Simulation summary

| Crystal | Space group | Case | Method | Remark | Result | experiment |
|---|---|---|---|---|---|---|
| (100)-oriented BiTaO4 surface | Pnc2, No. 30 | terminated by a half layer of Bi, with O beneath, from the bulk band edges | r2SCAN meta-GGA | - | electron affinity χ 1.50 eV | - |
| Cu2CdSnSe2S2 | C2, No. 5 | missing Cd atom | r²SCAN with HSE06 band edges | - | (0/-) level relative to the valence band maximum 0.12 eV; (0/-) level's depth below the conduction band minimum 0.74 eV; (-/2-) level relative to the valence band maximum 0.18 eV; (-/2-) level's depth below the conduction band minimum 0.68 eV | - |
| HfO2 | - | C interstitial migration, monoclinic, 4+ charge state | RPA+ on r²SCAN's orbitals | this method missed its lab check | migration energy along the [0 0 1] direction 0.69 eV | - |
| (111)-oriented Ru2NbIn surface | Fm-3m, No. 225 | terminated by a half layer of Ru, with Nb beneath | r2SCAN meta-GGA | - | work function φ 3.95 eV | - |
| Cu0.35Ag0.65GaTe2 | I-42d | random alloy | r²SCAN+rVV10 | - | enthalpy of mixing 5.7 meV atom⁻¹; regular-solution interaction parameter 0.100 eV per shared site; mass density 5.98 g/cc; departure of the cell volume from Vegard's law (positive if larger) 0.0 % | - |
| (100)-oriented pyrochlore iridate Y2Ir2O7 surface | - | terminated by a half layer of Y2Ir2, with O beneath | r2SCAN meta-GGA | - | site-projected magnetic moment of the outermost Ir atoms 0.34 μ_B | - |
| LiVS2 | P-3m1 | (0001) surface, ending in half a plane of Li over S | r2SCAN meta-GGA | - | average surface stress (fxx + fyy)/2 (positive in tension) -0.3 N/m | - |
| La2MgNiO6 | R-3, No. 148 | N dopant on an O site | r²SCAN with HSE06 band edges | - | (0/-) level relative to the valence band maximum 1.93 eV; (0/-) level's depth below the conduction band minimum 0.74 eV | - |
| Sr2CaBN3 | P4/mmm | N on B's site | HSE06 hybrid DFT | further charges may be stable | (0/-) level relative to the valence band maximum 1.52 eV; (0/-) level's depth below the conduction band minimum 0.18 eV | - |
| Sr2TeF2 | I4/mmm, No. 139 | missing F atom | r²SCAN with HSE06 band edges | - | emission FWHM at room temperature for electron capture in charge state +1 0.52 eV | - |
| CsTaB2O6 | Pmn2_1, No. 31 | missing Cs atom | r²SCAN with HSE06 band edges | further charges may be stable | ZPL position for electron capture by a center of charge 0 3.63 eV; relaxation energy for electron capture in charge state 0 1.54 eV; ⟨ħω⟩ (e⁻ capture, initial q = 0) 68 meV; classical barrier height Eb for radiationless electron capture at defect charge 0 0.71 eV; photoluminescence peak energy for radiative recombination of a conduction-band electron with the defect in charge state 0 2.09 eV; emission FWHM at room temperature for electron capture in charge state 0 0.82 eV | - |
| Si | Fd-3m, No. 227 | Fe interstitial migration, diamond-cubic, 1+ charge state, unpaired electrons: 3 | r2SCAN meta-GGA | The lowest form's or the saddle's largest moves, in the smaller cell and then in HSE06, add up to over 0.8 Å, so HSE06's value is less sure | migration barrier for 3D diffusion 0.60 eV | - |
| SrSiN2 | P2_1/c, No. 14 | Fe dopant on a Sr site | r²SCAN with HSE06 band edges | - | emission linewidth at room temperature for hole capture by the -1 charge state 0.57 eV | - |
| HfZrO4 | Pc, No. 7 | P interstitial migration, ordered ferroelectric, 5+ charge state | HSE06 hybrid DFT | r2SCAN's barrier changed by -0.33 eV from the smaller supercell to the larger, so it may not be converged in the cell's size | migration energy along [1 0 0] 1.71 eV | - |
| (11-20)-oriented CuPt-ordered GaAlAs2 surface | - | GaAlAs2-terminated, with GaAlAs2 beneath | r2SCAN meta-GGA | - | surface energy γ 0.78 J/m² | - |
| (110)-oriented HgAl2Te4 surface | I-4, No. 82 | terminated by a half layer of Te, with Al beneath and, on the other side, terminated by a half layer of Te, with Te and HgAl beneath | r²SCAN+rVV10 | - | average surface energy of the two slab faces 0.64 J/m²; mean tensile surface stress averaged over in-plane directions 0.4 N/m | - |
| Zn3InGaO6 | R3m | Li on Zn's site, site 3a at 0 0 0.12 | r²SCAN with HSE06 band edges | - | ZPL position for electron capture by a center of charge 0 2.15 eV; relaxation energy for electron capture in charge state 0 0.81 eV; ⟨ħω⟩ (e⁻ capture, initial q = 0) 47 meV; Huang–Rhys factor (lower bound) for electron capture in the 0 charge state 17.5; classical barrier height Eb for radiationless electron capture at defect charge 0 0.55 eV; photoluminescence peak energy for radiative recombination of a conduction-band electron with the defect in charge state 0 1.33 eV | - |
| (101)-oriented ErRh2Si2 surface | I4/mmm, No. 139 | terminated by a half layer of Er, with Rh beneath | r2SCAN meta-GGA | - | average surface stress (fxx + fyy)/2 (positive in tension) 0.3 N/m | - |
| kesterite Ag2ZnGeS4 | - | Al dopant on a Ge site, growth conditions most conducive to defect formation | r²SCAN with HSE06 band edges | - | formation energy (EF = Eg/2) 0.16 eV | - |
| Nb3Te4 | P6_3/m, No. 176 | - | r²SCAN+rVV10 | - | N(EF) with SOC 0.48 per eV per atom | - |
| Cu0.25Ag0.75InTe2 | I-42d | random alloy | HSE06 hybrid DFT | - | calculated energy gap 0.99 eV | - |
| VZn3 | P4/mmm | (100) surface, ending in VZn over 2 Zn | r2SCAN meta-GGA | - | work function φ 4.13 eV | - |
| NiIrCuGa | F-43m | (100) surface, ending in half a plane of CuGa over NiIr | r2SCAN meta-GGA | - | surface energy γ 2.36 J/m² | - |
| Cu2Ga2Se3S | C2, No. 5 | Ga-on-Cu antisite defect, growth conditions most conducive to defect formation | r²SCAN with HSE06 band edges | further charges may be stable | formation energy (EF = Eg/2) 1.23 eV | - |
| pseudowollastonite (CaSiO3) | C2/c | O vacancy, site 8f at 0.15 0.15 0.19, in the growth that favours it most | r²SCAN with HSE06 band edges | further charges may be stable | formation energy at the VBM for charge state +1 -1.98 eV; formation energy at the VBM for charge state 0 1.06 eV | - |
| defect chalcopyrite ZnGa2Te4 | - | native Ga interstitial, growth conditions most conducive to defect formation | r²SCAN+rVV10 with HSE06 band edges | - | formation energy (EF = Eg/2) 1.99 eV | - |
| Mg4ZnO5 | C2/m, No. 12 | missing Zn atom | HSE06 hybrid DFT | - | (-/2-) level relative to the valence band maximum 0.74 eV; (-/2-) level's depth below the conduction band minimum 4.66 eV | - |
| cubic Sc2O3 | Ia-3, No. 206 | N dopant on an O site adjacent to a H interstitial | PBE0 | N_O–H_i(+5) may not be converged | (5+/3+) level relative to the valence band maximum 1.47 eV | - |
| (100)-oriented LuPS4 surface | P2_1/c, No. 14 | S-terminated, with S and S beneath | r²SCAN+rVV10 | - | work of cleavage 16.0 meV/Å^2; average surface stress (fxx + fyy)/2 (positive in tension) 0.0 N/m | - |
| alpha-GeSe | Pnma | - | r²SCAN+rVV10 | - | calculated smallest valence-to-conduction band separation at the same k-point 1.03 eV | smallest direct gap 1.15 eV (single crystal, room-temperature absorption) |
| C | - | B migration by the interstitial mechanism, diamond-cubic, charge -1, unpaired electrons: 2 | HSE06 hybrid DFT | - | activation energy for 3D migration 4.07 eV | - |
| SrIn2S4 | Fddd, No. 70 | Sr-on-In antisite defect, site multiplicity 32, Wyckoff letter h, frac. coords 0.09 0 0.95 | HSE06 hybrid DFT | further charges may be stable | (3+/2+) level relative to the valence band maximum 0.38 eV; (3+/2+) level's depth below the conduction band minimum 2.83 eV; (2+/+) level relative to the valence band maximum 0.53 eV; (2+/+) level's depth below the conduction band minimum 2.69 eV; (+/-) level relative to the valence band maximum 0.89 eV; (+/-) level's depth below the conduction band minimum 2.33 eV | - |